Calculated properties

Measurements on unstrained CdSe (P63mc) find a volume of 28.05 Å³/atom (diffraction). Calculations on hexagonal CdSe (+2% isotropic strain within the (10-10) plane) with HSEsol yield a volume of 28.4 Å³/atom.
Calculations on CsNaIn2Si2 in P4mm with vdW-DF2 yield a volume of 34.6 Å³/atom.
Experimentally, Li2AgAl (F-43m) has a volume of 16.00 Å³/atom (diffraction). Calculations on cubic Li₂AgAl in F-43m, no. 216 with DFT-HSE06 yield a volume of 15.6 Å³/atom.
With MACE-MPA-0 (machine-learned potential), we obtain for tetragonal MgMnNi₄Au₂N₂ in I4/mmm, no. 139 (-1% isotropic strain within the (100) plane) (remark: not the ground state) a volume of 11.9 Å³/atom.
Calculations on tetragonal Ag₃CuAl₄ in P4/mmm, no. 123 with r2SCAN+SOC yield a volume of 15.7 Å³/atom.
Calculations on tetragonal FeAlGe in P4/nmm, no. 129 with DFT-HSE06 yield a volume of 14.0 Å³/atom.
Calculations on Pb5C2Ge3 in Cm with PET-OMat-S (machine-learned potential) yield a volume of 27.1 Å³/atom.
With rev-vdW-DF2, we obtain for P2Se in P21/m a volume of 21.3 Å³/atom.